{"compound": "FeVO₃(OH)", "space_group": "Pmn2₁", "method": "r2SCAN+U", "atomic volume [Å3/atom]": 9.8}
{"compound": "Ti3CN", "space_group": "C2/m", "method": "DFT (r2SCAN)", "atomic volume [Å3/atom]": 11.7}
{"compound": "tetragonal lanthanum oxyfluoride", "method": "hybrid DFT (HSE06)", "atomic volume [Å3/atom]": 16.1, "experimental value": "volume 16.32 Å³/atom (diffraction)"}
{"compound": "elpasolite K₂NaInF₆", "method": "DFT (r2SCAN)", "atomic volume [Å3/atom]": 15.6}
{"compound": "CsAgHfF₆", "space_group": "P3m1", "method": "DFT (r2SCAN)", "atomic volume [Å3/atom]": 17.9}
{"compound": "elpasolite K₂NaFeF₆", "method": "DFT (r2SCAN)", "atomic volume [Å3/atom]": 14.2}
{"compound": "Hf₃Ge₂O₁₀", "space_group": "P1̄", "method": "DFT-PBE", "atomic volume [Å3/atom]": 11.3}
{"compound": "AgMnF₃", "space_group": "Pm3̄m", "method": "r2SCAN+U", "atomic volume [Å3/atom]": 14.0}
{"compound": "AlSbO₃", "space_group": "R3̄", "method": "DFT-PBE", "atomic volume [Å3/atom]": 16.6}
{"compound": "Ba₂VWO₆", "space_group": "P1", "method": "r2SCAN+U", "atomic volume [Å3/atom]": 13.7}
{"compound": "CsTl4I5", "space_group": "R-3m", "method": "DFT-PBE", "atomic volume [Å3/atom]": 47.9}
{"compound": "KSbO₂", "space_group": "C2/c", "method": "DFT (r2SCAN)", "atomic volume [Å3/atom]": 18.8}
{"compound": "MnHPO₃", "space_group": "R3̄", "method": "r2SCAN+U", "atomic volume [Å3/atom]": 12.0, "experimental value": "MnHPO3 (P21/c): volume 11.80 Å³/atom (diffraction)"}
{"compound": "chromium sulfide chloride (CrSCl)", "space_group": "Imma", "method": "r2SCAN+rVV10", "atomic volume [Å3/atom]": 19.8}
{"compound": "SrHg(CO3)2", "space_group": "P21/c", "method": "DFT (r2SCAN)", "atomic volume [Å3/atom]": 14.2}
{"compound": "Ba₃CdTe₄", "space_group": "I4̄3m", "method": "DFT-PBE", "atomic volume [Å3/atom]": 37.0}
{"compound": "Pb3W2Tc2O13", "space_group": "P1", "method": "DFT (r2SCAN)", "atomic volume [Å3/atom]": 14.3}
{"compound": "FeRhAs", "space_group": "Pnma", "method": "DFT-PBE", "atomic volume [Å3/atom]": 14.2}
{"compound": "K₄AuInSn₃", "space_group": "Cc", "method": "DFT-PBE", "atomic volume [Å3/atom]": 37.4}
{"compound": "calcium metaborate (CaB₂O₄)", "space_group": "Aea2", "method": "DFT (r2SCAN)", "atomic volume [Å3/atom]": 11.0, "experimental value": "CaB2O4 (Pccn): volume 10.35 Å³/atom (diffraction)"}
{"compound": "ScTi2Ga4", "space_group": "I4/mmm", "method": "DFT-PBE", "atomic volume [Å3/atom]": 17.1}
{"compound": "GeSiH₂Cl₆", "space_group": "Pmn2₁", "method": "PBE0", "atomic volume [Å3/atom]": 33.4}
{"compound": "Mn2RuBr7", "space_group": "C2/m", "method": "DFT (r2SCAN)", "atomic volume [Å3/atom]": 28.6}
{"compound": "silicon dioxide (SiO₂)", "space_group": "I4̄3m", "method": "DFT-PBE", "atomic volume [Å3/atom]": 19.3, "experimental value": "SiO2 (P3221): volume 12.56 Å³/atom (298 K, diffraction)"}
{"compound": "Tl2InAlSe4", "space_group": "I-42m", "method": "r2SCAN+rVV10", "atomic volume [Å3/atom]": 26.9}
{"compound": "BaMnO2", "space_group": "Cmce", "method": "r2SCAN+U", "atomic volume [Å3/atom]": 16.7}
{"compound": "CsFeVSe₄", "space_group": "I4̄", "method": "DFT (r2SCAN)", "atomic volume [Å3/atom]": 30.4}
{"compound": "Cs₂CaCl₄", "space_group": "I4/mmm", "method": "DFT-PBE", "atomic volume [Å3/atom]": 36.9}
{"compound": "CsAgH2", "space_group": "C2/c", "method": "DFT (r2SCAN)", "atomic volume [Å3/atom]": 22.4}
{"compound": "rock-salt cesium iodide", "method": "DFT (r2SCAN)", "atomic volume [Å3/atom]": 59.0, "experimental value": "CsI (Pm-3m): volume 47.62 Å³/atom (diffraction)"}
{"compound": "Li₂ReN₃", "space_group": "Imm2", "method": "DFT-PBE", "atomic volume [Å3/atom]": 12.4}
{"compound": "Mg3PoSe2", "space_group": "P63/mmc", "method": "r2SCAN+rVV10", "atomic volume [Å3/atom]": 22.9}